First-principles data

Task: estimate the PET-OMat-S (machine-learned potential) result for Li2MgPbGe2 [R3m].
Answer: bulk modulus B 37 GPa

Task: estimate the PET-OMat-S (machine-learned potential) result for ordered W0.5Mo0.5N [No. 164].
Answer: bulk modulus B 352 GPa

Q: What does r²SCAN give for L12 AlPt3?
A: The bulk modulus B is 249 GPa.

Task: estimate the GFN1-xTB (tight binding) result for TiSi3Ge4 [No. 215].
Answer: bulk modulus B 67 GPa

Task: estimate the PBE result for 2H-gallium(III) phosphide.
Answer: bulk modulus B 77 GPa
In the lab, GaP (cubic, F-43m) shows a bulk modulus of 89 GPa.

Task: estimate the SevenNet-0 (machine-learned potential) result for HgZnSeTe [No. 160].
Answer: bulk modulus B 40 GPa

Task: estimate the PBEsol result for Ta2WC3 [Cmcm].
Answer: bulk modulus B 360 GPa

Task: estimate the PET-MAD-S 1.6 (machine-learned potential) result for GaW4Se8 [No. 216].
Answer: bulk modulus B 95 GPa

Q: What does PET-OMAD-S (machine-learned potential) give for In2NAs [P-4m2] (on the lattice of In2NP)?
A: The bulk modulus B is 107 GPa.

Q: What does MACE-MPA-0 (machine-learned potential) give for SnBaO2S [No. 123]?
A: The bulk modulus B is 72 GPa.

Task: estimate the PBEsol result for InSc5N6 [No. 12].
Answer: bulk modulus B 207 GPa

Task: estimate the MACE-MPA-0 (machine-learned potential) result for Mo2CrN3 [R-3].
Answer: bulk modulus B 404 GPa

Q: What does MACE-MPA-0 (machine-learned potential) give for TlKCl2 [No. 164] (on the lattice of KTlBr2)?
A: The bulk modulus B is 15 GPa.

Q: What does PET-OMat-S+D3(BJ) (machine-learned potential) give for SnSSe [P3m1] (on the lattice of GeSSe)?
A: The bulk modulus B is 60 GPa.

Task: estimate the PET-MAD-S 1.6 (machine-learned potential) result for lead(II) selenide [No. 225] (on the lattice of PbS).
Answer: bulk modulus B 74 GPa
When PbSe (rock salt, Fm-3m) is measured, the bulk modulus is 47.9 GPa (298 K, high-pressure neutron powder diffraction).

Task: estimate the PBEsol result for LaPb3 [Pm-3m] (on the lattice of LaSn3).
Answer: bulk modulus B 84 GPa